* YScO3 (Pnma), (001) surface, 10.8 Å film: DFT-PBEsol electron affinity χ 2.04 eV
* trigonal LiLuTe₂ (P-3m1, No. 164), (11-20) surface, 4.2 Å film: DFT (r2SCAN) electron affinity χ 3.79 eV
* MgPSe₃, S_{Se} defect in a sheet, 1 in 24: DFT-PBEsol electron affinity χ 3.92 eV
* hexagonal MoTe₂ (P6₃mc, No. 186), two-dimensional (2D) nanosheet, 3 layers: hybrid DFT (HSE06) electron affinity χ 3.72 eV; vs experiment: MoTe2 (P63/mmc): electron affinity = 4.14 eV (film, 5.6 nm, UPS valence edge combined with the Tauc gap)
* monoclinic Ba₂SrIn₂As₄ (C2/m, No. 12), (010) surface, 4.3 Å film: DFT (LDA) electron affinity χ 2.39 eV
* tetragonal ordered InP₀.₄As₀.₆ (I-4m2, No. 119), (100) surface, 8.5 Å film: MVS electron affinity χ 3.74 eV
* cubic LiCaCoH₆ (F-43m, No. 216), (110) surface, 9.4 Å film: TASK electron affinity χ 2.17 eV
* SrO3 (Aea2), (010) surface, 12.9 Å film: DFT (r2SCAN) electron affinity χ 1.84 eV
* InAl2Sb3 (Imm2), (010) surface, 6.7 Å film: DFT (r2SCAN) electron affinity χ 4.78 eV
* K2CdGeSe4 (I-42m), (100) surface, 4.0 Å film: hybrid DFT (HSE06) electron affinity χ 3.10 eV
* monoclinic HfTiS₂Se₂ (P2/m, No. 10), two-dimensional (2D) nanosheet, 2 layers: DFT (r2SCAN) electron affinity χ 5.64 eV
* rhombohedral CdS (R3m, No. 160), (11-20) surface, 8.2 Å film: DFT (LDA) electron affinity χ 4.52 eV; vs experiment: CdS (P63mc): electron affinity = 4.8 eV (single crystal, photoemission)
* monoclinic Mg₂V₂O₇ (C2/m, No. 12), (110) surface, 5.0 Å film: hybrid DFT (HSE06) electron affinity χ 4.06 eV
* RbAuS2 (P4/mbm), (100) surface, 15.3 Å film: mTASK electron affinity χ 3.81 eV
* TeSe2 (C2), sheet, 1 layer: DFT (LDA) electron affinity χ 4.01 eV
* trigonal MgCd₃STe₃ (P3m1, No. 156), (11-20) surface, 4.5 Å film: mBEEF electron affinity χ 3.25 eV
* Li2Ba2ZrS5 (C2/m), (010) surface, 6.0 Å film: DFT (r2SCAN) electron affinity χ 3.90 eV
* rhombohedral HgZn₄STe₄ (R3m, No. 160), (11-20) surface, 8.5 Å film: rev-vdW-DF2 electron affinity χ 4.09 eV
* orthorhombic BaSbO₂Cl (Cmcm, No. 63), (100) surface, 8.7 Å film: EV93 electron affinity χ 3.23 eV
* tetragonal Sr₂CuFeO₃S (P4/nmm, No. 129), (100) surface, 7.7 Å film: hybrid DFT (HSE06) electron affinity χ 2.62 eV
* hexagonal ordered InSe₀.₅S₀.₅ (P6₃mc, No. 186), two-dimensional (2D) nanosheet, 2 layers: r2SCAN+D3(BJ)-ATM+SOC electron affinity χ 4.37 eV
* θ-Al₂O₃ (C2/m, No. 12), (100) surface, 22.9 Å film: DFT (r2SCAN) electron affinity χ 1.86 eV; vs experiment: Al2O3 (phase not stated): electron affinity = 1.92 eV
* monoclinic AgH₃NBr (P2₁/m, No. 11), (010) surface, 8.9 Å film: hybrid DFT (HSE06) electron affinity χ 2.30 eV
* Mo₂SSe₂Te, P_{Se} defect (site 2 of 2) in a sheet, 1 in 12: hybrid DFT (HSE06) (remark: doubtful) electron affinity χ 4.51 eV